Computed values

| crystal | symmetry | case | theory | remark | result | measured |
|---|---|---|---|---|---|---|
| magnesium aluminate spinel | - | - | HSE06+D3 | - | ΔHf -3.19 eV per atom | formation enthalpy -2299.1 kJ/mol (298.15 K, oxide melt solution calorimetry) |
| wurtzite cadmium sulfide | P63mc | - | r2SCAN+D3 | - | frequency of the highest optical mode at Γ with LO–TO splitting 301 cm-1 | zone-centre LO phonon 319 cm⁻¹ (wurtzite, infrared lattice spectra) |
| orthorhombic beryllium silicon nitride | Pna21 | - | DFT (PBEsol) | - | ΔHf -1.34 eV per atom | - |
| GdNO5H2 | P21 | - | BLYP | - | spin moment of gadolinium 6.84 μB | - |
| magnesium indium sulfide (MgIn2S4) | Imma | - | MS2 | - | incompressibility 74 GPa | - |
| cubic Laves phase Rh2Sm | - | - | vdW-DF2 | - | ΔHf -0.75 eV per atom | formation enthalpy -197 kJ/mol (by direct synthesis calorimetry) |
| Mn2Nb Laves phase | - | - | r2SCAN0 | in its own antiferromagnetic order | net magnetic moment μ 0.00 μB/atom | - |
| lithium perchlorate (LiClO4) | Pnma | - | HSEsol | - | computed VBM–CBM gap 8.58 eV | - |
| jeppeite (potassium hexatitanate) | C2/m | - | vdW-DF2 | - | V/N 13.5 Å^3/atom | volume 12.73 Å³/atom (diffraction) |
| NaInTe2O6 | Pbca | - | LAK | - | unit-cell parameter a 8.486 angstrom; b-axis length 13.801 angstrom; c-axis length 10.655 angstrom | a = 8.265, b = 13.568, c = 10.673 Å (298 K, diffraction, on the paper's own axes) |
| phenacite-type lithium molybdate | - | - | HSEsol | - | ΔHf -2.21 eV per atom | formation enthalpy -363.36 kcal/mol (298 K) |
| HgCr2S4 | Fd-3m | on the r2SCAN structure | HISS | - | computed VBM–CBM gap 1.47 eV | optical gap 1.4 eV (spinel, 298 K) |